- rock-salt YAs: DFT (r2SCAN) cell volume per atom 24.7 Å^3/atom [observed: volume 24.21 Å³/atom (diffraction)]
- Li5Sn2 [R-3m]: PET-OMat-S (machine-learned potential) cell volume per atom 18.1 Å^3/atom [observed: volume 18.37 Å³/atom (diffraction)]
- cubic Rb3W [Fm-3m, No. 225]: PW91 cell volume per atom 44.2 Å^3/atom
- half-Heusler LiZnAs [F-43m]: PET-OMat-S+D3(BJ) (machine-learned potential) cell volume per atom 16.7 Å^3/atom
- rhombohedral HfSiC2 [R3m, No. 160], -2.4% biaxial strain in the (0001) plane: DFT (r2SCAN) cell volume per atom 12.6 Å^3/atom
- 3C-Ag: PW91 cell volume per atom 17.8 Å^3/atom [observed: volume 16.87 Å³/atom (diffraction)]
- trigonal ZnSiN2 [P3m1, No. 156]: PET-OMAD-S+D3(BJ) (machine-learned potential) cell volume per atom 10.3 Å^3/atom
- rhombohedral CaCN2 [R-3m, No. 166], +0.75% biaxial strain in the (0001) plane: PET-MAD-S 1.6 (machine-learned potential) cell volume per atom 14.8 Å^3/atom [observed: unstrained CaCN2 (R-3m): volume 14.54 Å³/atom (diffraction)]
- B2 ScAg, at 7.5 GPa: revPBE cell volume per atom 19.1 Å^3/atom [observed: ScAg (Pm-3m) at ambient pressure: volume 19.86 Å³/atom (diffraction)]
- 3C-GaP, -0.75% biaxial strain in the (001) plane: GFN1-xTB (tight binding) cell volume per atom 22.4 Å^3/atom [observed: unstrained GaP (F-43m): volume 20.24 Å³/atom (diffraction)]
- cubic Pd [Fm-3m, No. 225]: WC cell volume per atom 14.7 Å^3/atom [observed: volume 14.75 Å³/atom (diffraction)]
- Na3YLu2S6 [C2/m]: DFT-LDA cell volume per atom 20.6 Å^3/atom
- K2NiF4-type Sr2TiO4: rigid-ion Morse (force field) cell volume per atom 13.8 Å^3/atom [observed: volume 13.58 Å³/atom (diffraction)]
- cubic Nb3W [Fm-3m, No. 225]: PET-OMAD-S (machine-learned potential) cell volume per atom 17.0 Å^3/atom
- CaPt5 [P6/mmm]: DFT (r2SCAN) cell volume per atom 18.1 Å^3/atom
- tetragonal SnSiGe2 [P-4m2, No. 115]: DFT-LDA cell volume per atom 24.1 Å^3/atom